DFT results

Ca6ON2F3 (C2/m)
functional: DFT (r2SCAN)
bulk modulus B_0: 70 GPa

FeAsO4 (ferric arsenate) (No. 152)
functional: r²SCAN+U
bulk modulus B_0: 25 GPa

NSSn2Sr6 (No. 225)
functional: r²SCAN+rVV10
bulk modulus B_0: 42 GPa

Bi2Pd4Sb2Zr3 (No. 121)
functional: DFT (r2SCAN)
bulk modulus B_0: 106 GPa

CrSeTe3V2 (No. 8)
functional: DFT (r2SCAN)
bulk modulus B_0: 61 GPa

Fe4Nb2O9 (No. 9)
functional: r²SCAN+U
bulk modulus B_0: 165 GPa
lab value: Fe4Nb2O9 (trigonal, corundum-derived, P-3c1): bulk modulus = 155 GPa (powder, 300 K, high-pressure XRD equation of state)

Ca4CuGa3 (No. 25)
functional: DFT (r2SCAN)
bulk modulus B_0: 38 GPa

Ba3Ga2Sb4 (No. 15)
functional: r²SCAN+rVV10
bulk modulus B_0: 35 GPa

MoNb2O9Sr3 (No. 164)
functional: r²SCAN+U
bulk modulus B_0: 177 GPa

GdPtGe2 (Immm)
functional: DFT (r2SCAN)
bulk modulus B_0: 121 GPa

CuOSc3 (No. 63)
functional: DFT (r2SCAN)
bulk modulus B_0: 107 GPa

CaNiSi2O6 (C2/c)
functional: r²SCAN+U
bulk modulus B_0: 125 GPa
lab value: bulk modulus = 124 GPa (single crystal, single-crystal X-ray P-V data to 7.76 GPa)